{"compound": "ZnIn4P4Se", "space_group": "R3m, rhombohedral", "system": "+2.4% biaxial strain in (0001), no Poisson relaxation", "method": "HSE", "remark": "doubtful: the k-mesh, or the interpolation on it, may be too coarse", "calculated VBM–CBM gap [eV]": 1.17}
{"compound": "AgZnNbO4", "space_group": "I-4, tetragonal", "system": "+1.5% biaxial strain in (001), no Poisson relaxation", "method": "HSE", "calculated VBM–CBM gap [eV]": 3.74}
{"compound": "LiNbO2", "space_group": "P63/mmc", "method": "HSE", "calculated VBM–CBM gap [eV]": 2.47}
{"compound": "GaAl2B2Sb5", "space_group": "R3m, rhombohedral", "method": "HSE", "calculated VBM–CBM gap [eV]": 0.20}
{"compound": "FeSnPb", "space_group": "Ima2, orthorhombic", "system": "antiferromagnetic order between adjacent (001) planes", "method": "HISS", "calculated VBM–CBM gap [eV]": 0.00}
{"compound": "CN6O", "space_group": "Pnma, orthorhombic", "system": "P = 4 GPa", "method": "r2SCANh", "calculated VBM–CBM gap [eV]": 4.38}
{"compound": "GaBN2", "space_group": "P3m1, trigonal", "method": "WC", "calculated VBM–CBM gap [eV]": 3.31}
{"compound": "InAl3PAs3", "space_group": "P3m1", "method": "HSE", "calculated VBM–CBM gap [eV]": 1.76}
{"compound": "Si2BGe", "space_group": "C2/m, monoclinic", "method": "LAK", "remark": "doubtful: a label or description may not fit the structure that was computed", "calculated VBM–CBM gap [eV]": 0.00}
{"compound": "Hf4NbWSe6Te6", "space_group": "P1, triclinic", "method": "HSE", "calculated VBM–CBM gap [eV]": 0.00}
{"compound": "ZrVMo2N4", "space_group": "P2/m, monoclinic", "system": "ordering with P2/m symmetry, 67% of pairs unlike", "method": "HSE", "calculated VBM–CBM gap [eV]": 0.00}
{"compound": "In3PAs2", "space_group": "Imm2, orthorhombic", "system": "+1.6% biaxial strain in (001), no Poisson relaxation", "measured": "unstrained In3PAs2 (alloy, F-43m): band gap = 0.7 eV (0 K, transmission edge and photoluminescence)", "method": "HSE", "calculated VBM–CBM gap [eV]": 0.45}
{"compound": "Ca5P8", "space_group": "C2/m", "system": "-1% biaxial strain in the (001) plane", "method": "r²SCAN", "calculated VBM–CBM gap [eV]": 1.38}
{"compound": "Cs2HgSe2", "space_group": "C2/m, monoclinic", "measured": "Cs2HgSe2 (Pbam): optical gap = 3.0 eV (at an unstated temperature, by diffuse reflectance, on a powder)", "method": "HSE", "calculated VBM–CBM gap [eV]": 2.53}
{"compound": "LaRhNiSnSb", "space_group": "P4/nmm", "method": "BEEF-vdW", "calculated VBM–CBM gap [eV]": 0.00}
{"compound": "ordered SnS0.2Te0.8", "space_group": "R-3m, rhombohedral", "system": "P = 4 GPa", "method": "GGA-PBEsol", "calculated VBM–CBM gap [eV]": 0.00}